tetragonal Ta3Sc2Zn in P4/mmm / HSE06 / volume 18.9 Å³ per atom
tetragonal Ti4W in I4/m / optB88-vdW / volume 16.8 Å³ per atom
monoclinic SnSb2O6 in C2/c / HSE06 / volume 12.8 Å³ per atom
trigonal Sr2SeI2 in P-3m1 / optB88-vdW / volume 39.2 Å³ per atom
FrOsF6 in R-3m / HSE06 / volume 20.7 Å³ per atom
trigonal InAl3P3Sb in P3m1 / PBEsol / volume 23.7 Å³ per atom
monoclinic AgGaSO5 in C2/c / PBEsol / volume 11.6 Å³ per atom
cubic Sc2CdGa in Fm-3m / OFR2 / volume 19.7 Å³ per atom
tetragonal NbNi in P4/nmm / r2SCAN+rVV10 / volume 14.3 Å³ per atom
triclinic Re2As3P5 in P1 / r2SCAN / volume 17.3 Å³ per atom
monoclinic Cd3HgSSeTe2 in Cm / Stillinger-Weber (force field) / volume 29.9 Å³ per atom
coloradoite (mercury telluride), at 8 GPa / r2SCAN / volume 30.9 Å³ per atom; vs experimental value: HgTe (F-43m) at ambient pressure: volume 34.01 Å³/atom (diffraction)